At the HSE06 level, GaF₃ (space group R3̄c) shows a computed bandgap of 7.75 eV. Experiment gives it a band gap of 9.6 eV (rhombohedral).
According to r²SCAN, TiRu₅Si₄ (space group P4/mmm) has a computed bandgap of 0.00 eV.
At the HSE06 level, NaCaIrH₆ (space group F4̄3m) shows a computed bandgap of 4.82 eV.
At the HSE06 level, chalcopyrite CuAlTe₂ shows a computed bandgap of 2.27 eV. In experiments on CuAlTe2 (I-42d), the band gap is 2.18 eV (single crystal, 80 K, absorption edge from transmission and reflection).
At the r²SCAN+rVV10 level, CuNbF₆ (space group P4₂/mcm) shows a computed bandgap of 0.81 eV.
According to r²SCAN, Sr₂CuNiN₂ (space group P2₁/c) has a computed bandgap of 0.00 eV.
At the r²SCAN level, BaAl(BO₃)F₂ (space group P6̄2c) shows a computed bandgap of 7.20 eV. Experimentally, BaAl(BO3)F2 (P-62c) has an optical gap of 7.52 eV (UV absorption edge).
At the HSE06 level, ZrWO₄ (space group I4₁/amd) shows a computed bandgap of 2.69 eV.
At the HSE06 level, Mg4HgS5 (space group R3m) shows a computed bandgap of 2.28 eV.
At the HSE06 level, Mg2AsF (space group Pmmn) shows a computed bandgap of 0.73 eV.
At the HSE06 level, delafossite CuGaO₂ shows a computed bandgap of 2.50 eV. When it is measured, the band gap is 2.55 eV (powder, optical absorption).
According to HSE06, Li₂Ni(CO₃)₂ (space group P2₁/c) has a computed bandgap of 5.29 eV.
At the evGW0 level, Sc₂TiO₅ (space group Cmc2₁) shows a computed bandgap of 6.02 eV.
According to evGW0, cubic perovskite YAlO₃ has a computed bandgap of 5.40 eV.
At the r²SCAN level, CeCu₂Si₂ (space group I4/mmm) shows a computed bandgap of 0.00 eV. Measurements on CeCu2Si2 (I4/mmm) find a band gap of 0 eV (a metal, no gap).
According to r²SCAN, Zr₃Tc₂Zn (space group P3̄m1) has a computed bandgap of 0.00 eV.
At the GW (G₀W₀@r²SCAN) level, α-Li₃N shows a computed bandgap of 2.30 eV. As measured, it has a band gap of 2.2 eV (300 K).
At the HSE06 level, Ba₃Y₂O₆ (space group I4/mmm) shows a computed bandgap of 3.99 eV.
According to r²SCAN, Sr₃CaRhO₆ (space group R3̄c) has a computed bandgap of 0.12 eV.
At the HSE06 level, Sn₂O₃ (space group R3̄) shows a computed bandgap of 3.54 eV.
At the HSE06 level, Mo2TeS3 (space group P3m1) shows a computed bandgap of 0.57 eV.
According to HSE06, B3 MgSe has a computed bandgap of 3.67 eV. Experiment gives MgSe (F-43m) a band gap of 4.05 eV (zinc blende, 300 K).
According to DD-r²SCANH with spin-orbit coupling, Si2Se (space group Cmcm) has a computed bandgap of 0.71 eV.
According to r²SCAN, KRhCd3 (space group Cmmm) has a computed bandgap of 0.00 eV.
At the GW (G₀W₀@r²SCAN) level, Ag2CdSiTe3Se (space group P1) shows a computed bandgap of 1.64 eV.
According to PBE0, AgAlSiO₄ (space group P6₃) has a computed bandgap of 4.66 eV.
At the HSE06 level, La₂NiCoO₆ (space group P2₁/c) shows a computed bandgap of 1.70 eV.
According to r²SCAN, TcIr3 (space group P63/mmc) has a computed bandgap of 0.00 eV.
According to HSE06, MgB₉N (space group R3̄m) has a computed bandgap of 2.37 eV.
At the HSE06 level, defect chalcopyrite ZnIn₂Te₄ shows a computed bandgap of 1.73 eV. Experiment gives ZnIn2Te4 (I-4) a band gap of 1.4 eV (roughly, a direct gap, at an unstated temperature, by optical absorption).
At the r²SCAN+U level, Rb2NaCrF6 (space group Fm-3m) shows a computed bandgap of 4.10 eV.
At the HSE06 level, gurimite (Ba₃V₂O₈) shows a computed bandgap of 5.40 eV. In experiments on it, the band gap is 3.8 eV (powder, diffuse reflectance).